InRe4C14O14I3 (C2/c): theory against experiment

### Volume
| source | value | notes |
|---|---|---|
| lab | 19.34 Å³/atom | diffraction |
| r²SCAN+rVV10 | 18.23 Å³/atom | calculated |